First-principles data

Formula  Symmetry  System  Functional  Remark  Result  measured
orthorhombic NbMn  Cmmm  (0 1 0) face, 6.7 Å thick film  PBEsol  -  surface energy σ 2.26 J/m²  -
tetragonal HfSnSi₂O₈  I-4  -  PBE  doubtful  hole effective mass (harmonic mean over directions) 1.552 m0  -
orthorhombic AgNO₂  Imm2  isolated sheet, 1 monolayer  LDA  -  E_vac − E_CBM 6.00 eV  -
rhombohedral PtTe  R-3m  antimony substituting for tellurium (Sb_Te), x_Sb = 12.5%  rSCAN  -  average DOS within approximately ±0.4 eV of the Fermi level 0.431 states/eV per atom  -
trigonal Mg₂ZnPAs  P3m1  -  PBE  -  length of lattice vector a 4.117 Å; unit cell dimension c 6.650 Å  -
monoclinic Hf₂ZrS₂Se₄  Cm  isolated sheet, 1 monolayer  TPSS  -  calculated band gap E_g 0.83 eV  -
L10 FePt  P4/mmm  (1 1 0) face, 7.6 Å thick film  WC  doubtful  spin polarisation in the vicinity of the Fermi level -56.31 %  -
orthorhombic Si₄CGe₃  Amm2  -  PBE  -  average DOS within approximately ±0.4 eV of the Fermi level 0.118 states/eV per atom  -
cubic Ag2O  Pn-3m  -  PBE  -  atomic volume 18.6 Å³/atom  volume = 17.50 Å³/atom (diffraction)
Cs2ZrI6  Fm-3m  (111) surface, 6.7 Å film  PBEsol  -  ionization potential (IP) 5.71 eV  -
cubic Si₄GeC₃  P-43m  neutral silicon interstitial (Siᵢ), periodic cell with 32 atoms  PBE  -  average DOS within approximately ±0.4 eV of the Fermi level 0.078 states/eV per atom  -
trigonal HfWCN  P3m1  zirconium substituting for hafnium (Zr_Hf), on 1 of 9 sublattice sites  PBE  -  ΔE_sub 0.03 eV  -
GeBiSbSe4  R3m  -  LDA  -  atomic volume 24.9 Å³/atom  -
orthorhombic K₂TaNbO₆  Amm2  neutral oxygen interstitial (Oᵢ), periodic cell with 30 atoms  HSE06@PBE  -  calculated largest gap near E_F 3.859 eV; calculated ε(lowest unoccupied) − ε(highest occupied) 3.859 eV  undoped KTa0.5Nb0.5O3 (alloy): band gap = 3.6 eV
rhombohedral GaAlNP  R3m  -  PBE  -  atomic volume 15.9 Å³/atom  -
HgZnS2  R3m  -  r2SCAN  -  E_form -0.55 eV atom⁻¹  -
GaS  P-6m2  sheet, 2 layers  PBE+D4  -  ionization potential (IP) 5.95 eV  GaS (P63/mmc): ionisation energy = 6.5 eV
CoAg3Al6  P3m1  -  PBE  -  average DOS within approximately ±0.4 eV of the Fermi level 0.242 states/eV per atom  -
trigonal InAl₂P₃  P3m1  neutral phosphorus-on-indium antisite (P_In), biaxial ε_∥ = -2.4% in (0001) ({111} in cubic indices), 24 atoms/cell  r2SCAN+D3(BJ)-ATM  -  calculated largest gap near E_F 0.743 eV; calculated ε(lowest unoccupied) − ε(highest occupied) 0.000 eV  -
wurtzite InN  -  -  PBE  -  E_form 0.10 eV atom⁻¹  formation enthalpy = -17 kJ/mol, or -0.09 eV/atom
trigonal AlGaN₂  P3m1  neutral copper interstitial (Cuᵢ), periodic cell with 36 atoms  PBE  -  maximum host-atom displacement Δr_max 0.146 Å  -
Al₃P₂As  -  thin (100)-oriented layer, approximately 8 Å thick, {110} in cubic notation, with antimony replacing the outermost arsenic  HSE06  -  E_vac − E_CBM 4.08 eV  -
Ni2Ge  P63/mmc  (10-10) surface, 3.5 Å film  PBE  doubtful  average DOS within approximately ±0.2 eV of the Fermi level 0.646 states/eV per atom  -
orthorhombic NaLi₂N₃O₆  Imm2  -  PBEsol  -  average bond length from Li to its 7 closest atoms 2.308 Å  -
Mo2SeTe3  P3m1  P substituting for Te (site 3 of 3), 1 in 12  PET-OMat-S (machine-learned potential)  doubtful: it includes the strain energy of another functional's geometry  ΔE_sub 0.40 eV  -
TaNb3N4  Imm2  -  LAK  -  average DOS within approximately ±0.4 eV of the Fermi level 0.160 states/eV per atom  -
Ru2GeSi  P4/mmm  (110) surface, 8.3 Å film  rVV10  -  calculated band gap E_g 0.00 eV  bulk RuSi0.5Ge0.5 (alloy, P213): band gap = 0.2 eV (electrical transport)
trigonal In₂AlAs₂Sb  P3m1  -  PET-OMAD-S (machine-learned potential)  -  elastic stiffness constant C44 22.13 GPa; ν_H 0.300; Vickers hardness H_V from an empirical formula 3.555 GPa; polycrystalline longitudinal elastic wave velocity v_l 3.999 km s⁻¹; aggregate shear-wave velocity V_S 2.136 km s⁻¹; elastic Debye temperature θ_D 233.0 K  -
trigonal Zr₂TiN₃  P-3m1  (10-10) face, 10.9 Å thick film  PBE  doubtful: it includes the strain energy of another functional's geometry  surface energy σ 2.56 J/m²  -
hexagonal Nb₃S₄  P6₃/m  neutral carbon interstitial (Cᵢ), periodic cell with 28 atoms  PBE  -  average DOS within approximately ±0.4 eV of the Fermi level 0.314 states/eV per atom  -
orthorhombic Pb₃ZrTi₂O₉  Pmm2  neutral oxygen vacancy (V_O) (site 5 of 6), 30-site supercell, all Δμ = 0 relative to the elemental phases  SevenNet-0 (machine-learned potential)  -  formation energy 5.37 eV  -
cubic CsKMnH₆  F-43m  -  PBE  -  net magnetization 0.33 μB/atom  -